Calculated properties

Ti2SiGe, (010) film, about 7 Å thick (on the ordered crystal's own axes), with Pd for the outermost Ge by GGA-PBEsol → average distance from each atom to its closest neighbor 2.535 Å, thickness between the outermost atoms 6.067 Å, separation between a replacement atom and the closest atom in the rest of the thin film 2.493 Å
CaMnSn (space group P4/nmm), (100) surface, 11.1 Å film by GGA-PBEsol (remark: not the ground state) → DOS near EF (about ±0.2 eV) 0.833 states/eV per atom, spin polarisation near the Fermi level -25.56 %, max. atomic spin moment ms 3.499 μ_B
tantalum(IV) telluride (space group P6₃/mmc, #194), two-dimensional structure, 1L by LDA (VWN) → DOS near EF (about ±0.2 eV) 1.033 states/eV per atom
MnCoB2 (space group Pmn21), (100) surface, 7.6 Å film by GGA-PBE → average distance from each atom to its closest neighbor 1.936 Å, extent of the slab's atomic coordinates along the surface normal 6.133 Å, closest atom–atom distance 1.773 Å
TiNbO₄ (space group I-4m2, #119), (100) slab, film thickness 7.8 Å by LDA → DOS near EF (about ±0.2 eV) 0.191 states/eV per atom
C15 TaCo2 (space group Fd-3m), Fe substituting for Co, 1 in 16 by GGA-PBE (remark: doubtful) → net spin magnetisation per cell 6.319 μ_B
iron palladium (space group P6₃/mmc, #194) by MEAM (force field) → volume per atom 13.6 Å3/atom
TiVS₄ (space group P2/m, #10), two-dimensional structure, layer count 2 by PBE+D3(BJ) → magnetization M 0.09 Bohr magnetons per atom
WTi3Si3Ge (space group Pm), Al substituting for Si (next to 4 Ge, 2 Si, 4 Ti and 2 W), 8.33% Al by r²SCAN → a 4.890 Å, unit-cell parameter b 3.003 Å, unit-cell parameter c 8.224 Å, mean dopant-site bond length (CN = 12) 2.791 Å, volume change per atom 0.386 %
NbNiAl₂ (space group I-4m2, #119) by PET-OMat-S (machine-learned potential) → E_form -0.28 eV/atom
anhydrite (anhydrous calcium sulfate), Y substitutional on Ca (YCa), 1/8 substitution by r²SCAN → energy of substitution 2.44 eV
fcc gold, (111) slab, film thickness 14.2 Å by GGA-PBE → calculated band gap Eg 0.00 eV; vs measured: bulk Au (Fm-3m): band gap = 0 eV (a metal, no gap)
B19 MoIr (space group Pmma, #51), (001) slab, film thickness 4.8 Å by GGA-PBEsol → γ_surf 2.80 J/m^2
RuCo2 (space group P-3m1), (0001) surface, 6.1 Å film by GGA-PBEsol (remark: not the ground state) → vacuum work function 5.03 eV
zinc-blende InSb (space group F-43m), (110) surface, 9.4 Å film by GGA-PBEsol (remark: doubtful: it includes the strain energy of another functional's geometry) → γ_surf 0.42 J/m^2
Li₃Mo₂AlO₆ (space group C2/m, #12), (100) slab, film thickness 13.5 Å by GGA-PBE → DOS near EF (about ±0.2 eV) 0.238 states/eV per atom
MgCdSSe (space group P3m1, #156), (11-20) slab, film thickness 16.7 Å by r²SCAN → γ_surf 0.46 J/m^2
YScIn₂N₄ (space group Cm, #8), (010) slab, film thickness 8.3 Å by GGA-PBEsol → electron affinity (EA) 3.85 eV
rock salt lithium iodide, (110) slab, film thickness 8.5 Å by PET-OMAD-S (machine-learned potential) → γ_surf 0.20 J/m^2
HfZr₂TiSi₄ (space group Pm, #6), W substitutional on Zr (WZr) (site 1 of 2), 1/8 substitution by r2SCAN+SOC (remark: doubtful: it includes the strain energy of another functional's geometry) → energy of substitution 2.23 eV
AuO2, (001) film, about 7 Å thick, with Ag for the outermost Au by GGA-PBEsol → vacuum work function 6.58 eV
Al₆PAs₅ (space group P3m1, #156), neutral As vacancy (VAs) (site 1 of 5), 36-site supercell by PBEsol+D3(BJ) → net spin magnetisation per cell 1 μ_B, max. atomic spin moment ms 0.060 μ_B
ordered AlAs₀.₈Sb₀.₂ (space group R3m, #160), (11-20) slab, film thickness 8.2 Å by HSE → calculated smallest valence-to-conduction band gap at the same k-point 1.890 eV
FeGa (space group Pm-3m, #221), (110) slab, film thickness 6.1 Å by LDA (remark: doubtful: it includes the strain energy of another functional's geometry) → γ_surf 2.09 J/m^2